Calculated properties

Calculations on ordered Ba0.5Sr0.5O [P4/mmm] with PBEsol (remark: without LO-TO splitting) yield a highest-frequency Γ mode without LO–TO splitting of 290 cm-1.
With GFN1-xTB (tight binding), we obtain for an ultrathin sheet of Mo1 S1 Se1 (remark: without LO-TO splitting) a highest-frequency Γ mode without LO–TO splitting of 374 cm-1.
Calculations on a sheet of VS2 with MACE-MPA-0 (machine-learned potential) (remark: without LO-TO splitting) yield a highest-frequency Γ mode without LO–TO splitting of 368 cm-1.
With PBE, we obtain for ordered GeZr0.5Ti0.5O3 [Amm2] (remark: without LO-TO splitting) a highest-frequency Γ mode without LO–TO splitting of 879 cm-1.
Calculations on C2 Si1 Ta1 [R3m] with PET-OMat-S (machine-learned potential) (remark: without LO-TO splitting) yield a highest-frequency Γ mode without LO–TO splitting of 721 cm-1.
With PET-OMat-S (machine-learned potential), we obtain for Hf1 Mn1 O6 Sr2 [P4/mmm] (remark: not the ground state; without LO-TO splitting) a highest-frequency Γ mode without LO–TO splitting of 700 cm-1.
Calculations on Cs1 F6 Sb1 [R-3] with PBEsol (remark: doubtful; without LO-TO splitting) yield a highest-frequency Γ mode without LO–TO splitting of 583 cm-1.
With PET-OMat-S+D3(BJ) (machine-learned potential), we obtain for Ga3 N1 Se3 [P-62m] (remark: without LO-TO splitting) a highest-frequency Γ mode without LO–TO splitting of 736 cm-1.
Calculations on a sheet of FeTe with PET-OMat-S (machine-learned potential) (remark: without LO-TO splitting) yield a highest-frequency Γ mode without LO–TO splitting of 274 cm-1.
Calculations on Ag3 Au3 Ga2 [P-6m2] with PET-OMat-S (machine-learned potential) (remark: without LO-TO splitting) yield a highest-frequency Γ mode without LO–TO splitting of 154 cm-1.
Calculations on cubic GaAs with TPSS (remark: without LO-TO splitting) yield a highest-frequency Γ mode without LO–TO splitting of 254 cm-1. Measurements on it find a highest zone-centre phonon of 269.1 cm⁻¹ (polycrystal, 295 K, micro-Raman).
Calculations on gamma-InSe (+3% [0001] uniaxial strain, lateral dimensions fixed) with PBE+D3(BJ) (remark: without LO-TO splitting) yield a highest-frequency Γ mode without LO–TO splitting of 221 cm-1. In experiments on unstrained InSe (γ (3R), R3m), the highest zone-centre phonon is 225 cm⁻¹ (single crystal, A1 nonpolar mode, Raman scattering).
Calculations on Ag3 As1 S3 [R3c] with PBEsol (remark: without LO-TO splitting) yield a highest-frequency Γ mode without LO–TO splitting of 356 cm-1. In experiments on it, the highest zone-centre phonon is 364 cm⁻¹ (powder, 77 K, infrared absorption).
Calculations on cubic GaN with PBE (remark: without LO-TO splitting) yield a highest-frequency Γ mode without LO–TO splitting of 517 cm-1. In experiments on it, the highest zone-centre phonon is 552 cm⁻¹.
Calculations on Ge1 O8 Pb1 Si2 [P3m1] with MACE-MPA-0 (machine-learned potential) (remark: without LO-TO splitting) yield a highest-frequency Γ mode without LO–TO splitting of 1096 cm-1.
With PBE, we obtain for rock-salt HfN [Fm-3m] (-2% uniaxial strain along [001]) (remark: without LO-TO splitting) a highest-frequency Γ mode without LO–TO splitting of 545 cm-1.